Within HSE12, NbW3Se7Te in P3m1 (+3% uniaxial strain along [1-100], other dimensions held) is found to have a theoretical band gap of 0.0 eV.

YB2C2 in P4/mbm, tetragonal was studied in DFT (PBEsol), where its theoretical band gap equals 0.0 eV. Experiment gives YB2C2 (P4/mbm) a band gap of 0 eV (a metal, no gap).

Within MS-PBEl, Sr2IrPtGa4 in Amm2 (-1.5% biaxial strain in the (001) plane) is found to have a theoretical band gap of 0.0 eV.

Within DFT (PBEsol), NaLi3ZrSe2S2 in Cmm2 is found to have a theoretical band gap of 2.9 eV.

Within r2SCAN+rVV10, Sr3CaO in Pm-3m is found to have a theoretical band gap of 0.0 eV.

Ni2Co3Mn3 in Immm, orthorhombic ((100) biaxial strain, ε = +2%) was studied in PBEsol+DMFT, where its theoretical band gap equals 0.0 eV.

ordered In0.2Al0.8P0.2Sb0.8 in I-4, tetragonal (1 GPa) was studied in WC, where its theoretical band gap equals 1.1 eV.

HgCu2GeTe4 in C2, monoclinic was studied in hybrid DFT (HSE06), where its theoretical band gap equals 0.4 eV.

Mg2LaZnAs3 in P63/mmc (on the lattice of Mg2LaZnP3) was studied in HSEsol, where its theoretical band gap equals 0.8 eV.

Ga4Al2As3Bi3 in P3m1, trigonal (shear strain of +1.8% between the [11-20] and [0001] directions) was studied in WC, where its theoretical band gap equals 0.0 eV.

Within DFT (LDA), Al3Ru in P63/mmc, hexagonal (under biaxial strain of +2% in the (11-20) plane, other dimensions fixed) is found to have a theoretical band gap of 0.0 eV.

SnNiLa in P63/mmc, hexagonal was studied in hybrid DFT (HSE06), where its theoretical band gap equals 0.0 eV. In experiments on SnNiLa (Pnma), the band gap is 0 eV (a metal, no gap).

Within DFT (r2SCAN), Cu2Ni in P-3m1 is found to have a theoretical band gap of 0.0 eV.

Within r2SCAN+rVV10, GaVF3 in Pm-3m, cubic ((001) biaxial strain, ε = +1%) is found to have a theoretical band gap of 0.3 eV.

Within rSCAN, a two-dimensional structure of Zr3TeSeS4 is found to have a theoretical band gap of 1.0 eV.

Zn12MoCr2 in I4/m, tetragonal (constrained to the Cr2MoAu12 lattice) was studied in PBEsol+DMFT, where its theoretical band gap equals 0.0 eV.

TiSn2Ge3Se12 in P1, triclinic was studied in DFT (PBEsol), where its theoretical band gap equals 0.8 eV.

Within r2SCAN-L, HfZr2SiC4 in P3m1 is found to have a theoretical band gap of 1.2 eV.

Within hybrid DFT (HSE06), GaCuBeSe3 in Cc, monoclinic ((001) biaxial strain, ε = -0.5%) is found to have a theoretical band gap of 2.2 eV.

Within DFT (PBEsol), Ti2CSn in Ama2, orthorhombic is found to have a theoretical band gap of 0.0 eV.

Within AM05, IrLiSi2O6 in R3, rhombohedral is found to have a theoretical band gap of 2.7 eV.

Rh2Y5O12 in C2/m, monoclinic was studied in hybrid DFT (HSE06) (remark: doubtful), where its theoretical band gap equals 0.4 eV.

Mn4NO in I41md, tetragonal was studied in hybrid DFT (HSE06) (remark: not the ground state), where its theoretical band gap equals 0.0 eV.

Cu7Nb in Fm-3m, cubic was studied in vdW-DF2, where its theoretical band gap equals 0.0 eV.